TiNbN2 in P4/mmm, -1.6% biaxial strain in the (001) plane; PET-MAD-S 1.6 (machine-learned potential); average volume per atom: 9.9 A^3/atom
TaW3Cu2 in Cmmm; r²SCAN+rVV10; formation energy from the elements: 0.23 eV atom⁻¹
Mo2CrMn3 in R-3m; r2SCAN; elastic tensor component C33: 453.5 GPa; elastic tensor component C44: 95.55 GPa; νH: 0.354; longitudinal acoustic velocity (polycrystalline average): 6.782 km s⁻¹; polycrystalline shear wave velocity: 3.226 km s⁻¹; Debye temperature ΘD from the average sound velocity: 467.8 K
Pb4SnSe2Te3 in R3m; HSEsol; calculated smallest direct gap: 0.678 eV
ordered Sr0.8Ba0.2O in I4/m; r2SCAN; wavenumber of the lowest-lying optical phonon at the Brillouin zone centre (negative if imaginary): 103.4 cm^-1
W2Mo2SeTe7 in Cm, -1% biaxial strain in the (100) plane; r²SCAN+rVV10; maximum distance from W to its first-shell neighbors: 2.727 Å; strain perpendicular to the (100) plane: 0.538 %
Na2Al2As3 in P21/c, (010) biaxial strain, ε = +1.2%; HISS; calculated smallest direct gap: 2.180 eV
AlH3 in R-3c, at 10 GPa; MACE-MPA-0 (machine-learned potential); average volume per atom: 7.4 A^3/atom [expt.: AlH3 (Pnnm) at ambient pressure: volume = 9.52 Å³/atom (293 K, diffraction)]
NaBe4As2P in C2/m; HSE06; calculated smallest direct gap: 1.792 eV
W2C in P-31m, -2% biaxial strain in the (11-20) plane; r2SCAN; strain perpendicular to the (11-20) plane: 1.849 %
infinite-layer CaCoO2 in P4/mmm, 4 GPa; AM05 (remark: doubtful); D(E) averaged from about 0.2 eV below to about 0.2 eV above EF: 0.777 states/eV per atom; average band velocity magnitude at EF: 2.768 10⁵ m/s
ordered CeSeBr0.5Cl0.5 in P-4m2, uniaxial [001] strain of -2%; PBEsol; D(E) averaged from about 0.2 eV below to about 0.2 eV above EF: 2.906 states/eV per atom; spin polarization P close to the Fermi level: 97.64 %; highest spin moment of any atom: 0.929 μB; strain-induced change in total energy: 3.973 meV per atom; applied uniaxial stress (σ > 0 for tension): -2.440 GPa
Rh2Co3PtAl2 in Pmmm; PBEsol; calculated bandgap energy: 0.00 eV
Sr2CaNi3O6 in Fmmm; PBE+U; formation energy from the elements: -1.99 eV atom⁻¹
C4S6 in P21/c, (010) biaxial strain, ε = -1%; r²SCAN+D3(BJ); hole eff. mass (directional harmonic avg.): 1.784 mₑ
Ca2LiZn3Al4 in P-4m2; r2SCAN (remark: doubtful); D(E) averaged from about 0.2 eV below to about 0.2 eV above EF: 0.369 states/eV per atom
ordered ScSb2O4Br0.5Cl0.5 in I4/mmm; evGW@r²SCAN; calculated smallest direct gap: 2.744 eV
Li2MnSiSe4 in I-42m, (001) biaxial strain, ε = +0.75%; MS2; highest spin moment of any atom: 4.302 μB
CrPd3Au in C2/c, ferromagnetic (001) planes stacked antiferromagnetically; PBEsol; average volume per atom: 14.8 A^3/atom
Sn4SeS3 in P-1; PET-MAD-S 1.6 (machine-learned potential) (remark: doubtful: it includes the strain energy of another functional's geometry); formation energy from the elements: -0.48 eV atom⁻¹
Nb5Mo4Co in P4/mmm; BEEF-vdW; D(E) averaged from about 0.2 eV below to about 0.2 eV above EF: 0.797 states/eV per atom
CuCrO4 in Cmcm, +1.6% uniaxial strain along [100], other dimensions held; PBEsol (remark: doubtful: this method may have relaxed the cell to another structure than the given one); D(E) averaged from about 0.4 eV below to about 0.4 eV above EF: 0.429 states/eV per atom
TiCo in Pm-3m, -3.6% uniaxial strain along [111]; PBEsol+SOC (remark: doubtful); net magnetization: 0.32 Bohr magnetons per atom
VNi3Se4 in Imm2; PBEsol; D(E) averaged from about 0.4 eV below to about 0.4 eV above EF: 0.795 states/eV per atom; spin polarization P close to the Fermi level: 1.34 %; highest spin moment of any atom: 0.752 μB; energy relative to the P-43m ordering: 65.91 meV per atom